With PET-MAD-S 1.6 (machine-learned potential), we obtain for Cd5Zn3Se6Te2 (R3m) (remark: without LO-TO splitting) a highest zone-center phonon of 229 cm⁻¹.
Calculations on V3In (#123) with HSE06 (remark: without LO-TO splitting) yield a highest zone-center phonon of 302 cm⁻¹.
Calculations on Zr6RuIn2 (#189) with HSEsol (remark: without LO-TO splitting) yield a highest zone-center phonon of 206 cm⁻¹.
Calculations on La5PSb4 (#139) with PET-OMat-S (machine-learned potential) (remark: without LO-TO splitting) yield a highest zone-center phonon of 225 cm⁻¹.
Calculations on InAgTeSe (#10) with PET-MAD-S 1.6 (machine-learned potential) (remark: without LO-TO splitting) yield a highest zone-center phonon of 175 cm⁻¹.
Calculations on C13P2 (#166) with PET-MAD-S 1.6 (machine-learned potential) (remark: without LO-TO splitting) yield a highest zone-center phonon of 1773 cm⁻¹.
Calculations on Pd5Ag2Sb (I4/mmm) with PBEsol (remark: without LO-TO splitting) yield a highest zone-center phonon of 210 cm⁻¹.
Calculations on ZnSiO3 (#72) with PBEsol (remark: without LO-TO splitting) yield a highest zone-center phonon of 1100 cm⁻¹.
With PET-MAD-S 1.6 (machine-learned potential), we obtain for Hg2Cd3Te5 (#160) (remark: without LO-TO splitting) a highest zone-center phonon of 155 cm⁻¹.
Calculations on YNi2Ga2 (Fddd) with HSE06 (remark: without LO-TO splitting) yield a highest zone-center phonon of 289 cm⁻¹.
With MACE-MPA-0 (machine-learned potential), we obtain for MnCoZn4 (#71) (remark: without LO-TO splitting) a highest zone-center phonon of 234 cm⁻¹.
With MACE-MPA-0 (machine-learned potential), we obtain for Ti5WIr4 (P4/mmm) (remark: without LO-TO splitting) a highest zone-center phonon of 290 cm⁻¹.
In experiments on unstrained In2Si2O7 (C2/m), the highest zone-centre phonon is 1175 cm⁻¹ (infrared spectroscopy). With PBEsol, we obtain for In2Si2O7 (C2/m) (-1% uniaxial strain along [001]) (remark: without LO-TO splitting) a highest zone-center phonon of 1135 cm⁻¹.
With BEEF-vdW, we obtain for Ca3Cu2Hg2P4 (#164) (remark: without LO-TO splitting) a highest zone-center phonon of 254 cm⁻¹.
Calculations on TaCo2 (#227) with LDA (remark: doubtful; without LO-TO splitting) yield a highest zone-center phonon of 384 cm⁻¹.
Calculations on CoCuBi (#216) with optPBE-vdW (remark: without LO-TO splitting) yield a highest zone-center phonon of 171 cm⁻¹.
Calculations on Ti2Ni5 (#166) with EAM (force field) (remark: without LO-TO splitting) yield a highest zone-center phonon of 300 cm⁻¹.
Calculations on LiO2Br (#63) with rev-vdW-DF2 (remark: without LO-TO splitting) yield a highest zone-center phonon of 678 cm⁻¹.
With MACE-MPA-0 (machine-learned potential), we obtain for Ti3NiGe2Si2 (#25) (remark: without LO-TO splitting) a highest zone-center phonon of 317 cm⁻¹.
Calculations on Mg5ZnSSe5 (#146) with PET-OMAD-S (machine-learned potential) (remark: without LO-TO splitting) yield a highest zone-center phonon of 329 cm⁻¹.
With SevenNet-0 (machine-learned potential), we obtain for NbCo8 (#139) (remark: without LO-TO splitting) a highest zone-center phonon of 232 cm⁻¹.
With PET-OMat-S (machine-learned potential), we obtain for TiRu4Ge3 (I4/mmm) (remark: without LO-TO splitting) a highest zone-center phonon of 319 cm⁻¹.
With PET-OMat-S+D3(BJ) (machine-learned potential), we obtain for Zr3Pt2NiGe3 (#156) (remark: without LO-TO splitting) a highest zone-center phonon of 266 cm⁻¹.
Calculations on ScCuSSe (#12) with PET-OMAD-S (machine-learned potential) (remark: without LO-TO splitting) yield a highest zone-center phonon of 312 cm⁻¹.